Simulation summary

When TiMnO3 [R3c] (at 7.5 GPa) is calculated with LDA+U, the largest local spin magnetic moment μ_spin is 4.535 μ_B. Experimentally, TiMnO3 (R3c) at ambient pressure has an ordered moment of 3.9 μB (for Mn, 2 K, neutron diffraction).
When B5P2Bi2Sb [R3m, No. 160] ((11-20)-plane biaxial strain: -1.2%) is calculated with HISS+SOC, the calculated band-gap energy is 0.52 eV.
We ran vdW-DF2 on Mn4N3 [I4/mmm, No. 139] and found that its net magnetic moment μ is 1.18 Bohr magnetons per atom.
When silver aluminate (AgAlO2) [I-42d, No. 122] is calculated with DFT (r2SCAN), the formation energy from the elements is -2.15 eV atom⁻¹.
We ran WC on Pd8Ga6SnGe [R3] and found that its calculated band-gap energy is 0.00 eV.
When MnBeZn2S4 [I-42m, No. 121] is calculated with DFT (r2SCAN), the atomic volume is 18.7 Å³ per atom.
We ran hybrid DFT (HSE06) on Au8Ag [I4/mmm, No. 139] (uniaxial strain ε = -1% along [110]) and found that its mean density of states in a window of roughly ±0.2 eV centred on E_F is 0.232 states/eV per atom.
When Sc5SnTe4 [I4/m, No. 87] is calculated with PET-OMat-S (machine-learned potential), the modulus of rigidity (Hill average) is 27.54 GPa, the VRH Young's modulus is 71.62 GPa, the C11 is 117.8 GPa, the C12 is 35.97 GPa, the C13 is 21.03 GPa and the C33 is 146.7 GPa.
We ran hybrid DFT (HSE06) on Zn2SnGeAs4 [Fmm2, No. 42] and found that its calculated band-gap energy is 0.45 eV.
We ran MACE-MPA-0 (machine-learned potential) on ScPtAuAl [F-43m, No. 216] and found that its polycrystalline longitudinal sound velocity is 3.629 km s⁻¹, its v_t (polycrystal) is 1.086 km s⁻¹ and its Debye temperature derived from elastic moduli is 143.3 K.
When BaMg2LaCu [P4/mmm, No. 123] is calculated with DFT (PBEsol), the mean density of states in a window of roughly ±0.2 eV centred on E_F is 1.045 states/eV per atom.
We ran DFT (r2SCAN) on Zr2Ta2NbCo [C2/m] (+1% uniaxial strain along [001]) and found that its maximum first-shell bond length around zirconium is 3.385 Å and its average lateral strain is -0.320 %.
We ran DFT (r2SCAN) on RbYS2 [R-3m, No. 166] (applied [11-20]–[0001] shear of +1.2%) and found that its total energy per atom referenced to zero strain is 0.344 meV per atom and its shear stress component is 0.335 GPa.
We ran rigid-ion Morse (force field) on BaSiO3 [P212121] (+1.2% biaxial strain in the (001) plane) and found that its atomic volume is 16.7 Å³ per atom.
We ran DFT (PBEsol) on CdZnSeTe [Cc, No. 9] and found that its formation energy from the elements is -0.49 eV atom⁻¹.
We ran DFT (PBEsol) on Na2CuSnCl6 [R3] and found that its formation energy from the elements is -1.22 eV atom⁻¹.
When Sc2FeC2 [C2/m, No. 12] is calculated with PET-OMat-S (machine-learned potential), the modulus of rigidity (Hill average) is 64.03 GPa, the VRH Young's modulus is 165.0 GPa, the Poisson's ratio ν_H in the Hill approximation is 0.288, the polycrystalline longitudinal sound velocity is 7.062 km s⁻¹, the v_t (polycrystal) is 3.850 km s⁻¹ and the Debye temperature derived from elastic moduli is 543.0 K.
We ran AM05 on Cd3HgS4 [R3m, No. 160] ((11-20)-plane biaxial strain: +1%) and found that its atomic volume is 25.1 Å³ per atom.
When Ta6Pd7 [R-3m, No. 166] is calculated with DFT (r2SCAN), the crystallographic density D_x is 14.40 g/cm³, the mean nearest-neighbour (NN) spacing is 2.660 Å, the unit-cell parameter a is 5.163 Å, the cell length c is 27.43 Å and the average distance from the Pd site to the atoms in its nearest-neighbour shell is 2.780 Å.
When NaLaRuH6 [F-43m, No. 216] is calculated with SevenNet-0 (machine-learned potential), the formation energy from the elements is -0.57 eV atom⁻¹.
When Ti3Mo5 [P4/mmm, No. 123] ((110)-plane biaxial strain: +2.4%) is calculated with DFT (r2SCAN), the mean density of states in a window of roughly ±0.2 eV centred on E_F is 1.053 states/eV per atom and the avg. in-plane stress (+ = tension) is 4.879 GPa.
We ran BEEF-vdW on Sc5Al3C [P63/mcm] and found that its mean density of states in a window of roughly ±0.4 eV centred on E_F is 0.818 states/eV per atom.
When WOBr4 [I4] (-0.75% biaxial strain in the (001) plane) is calculated with rev-vdW-DF2, the directionally averaged hole effective mass (harmonic mean) is 0.656 m0, the total energy per atom referenced to zero strain is 0.379 meV per atom and the avg. in-plane stress (+ = tension) is -0.242 GPa.
When Si7C [Pm, No. 6] ((100)-plane biaxial strain: +3%) is calculated with MS-B86bl, the mean density of states in a window of roughly ±0.2 eV centred on E_F is 0.044 states/eV per atom.